Formula  Space group  System  Theory  Remark  Highest zone-center phonon frequency [cm⁻¹]  experiment
clausthalite (lead selenide)  -  -  DFT (PBEsol)  without LO-TO splitting  50  zone-centre TO phonon = 44 cm⁻¹ (NaCl type, 77 K)
rocksalt yttrium monosulfide  -  1.5 GPa  PET-OMAD-S (machine-learned potential)  without LO-TO splitting  303  -
rocksalt calcium sulfide  -  -  DFT (PBEsol)  without LO-TO splitting  231  highest zone-centre phonon = 232 cm⁻¹ (infrared spectroscopy)
CaF2-type cobalt disilicide  -  10 GPa  DFT (PBE)  without LO-TO splitting  364  -
trigonal yttrium oxysulfide  -  -  DFT (PBEsol)  without LO-TO splitting  461  -
γ-magnesium silver antimonide  -  1.5 GPa  DFT (PBEsol)  without LO-TO splitting  189  -
wurtzite aluminum nitride  -  3 GPa  DFT (PBEsol)  without LO-TO splitting  727  AlN (F-43m): highest zone-centre phonon = 646 cm⁻¹ (film, infrared spectroscopic ellipsometry)
hexagonal ZrNb$_2$C  P6$_3$/mmc, No. 194  -  PET-OMat-S (machine-learned potential)  without LO-TO splitting  587  -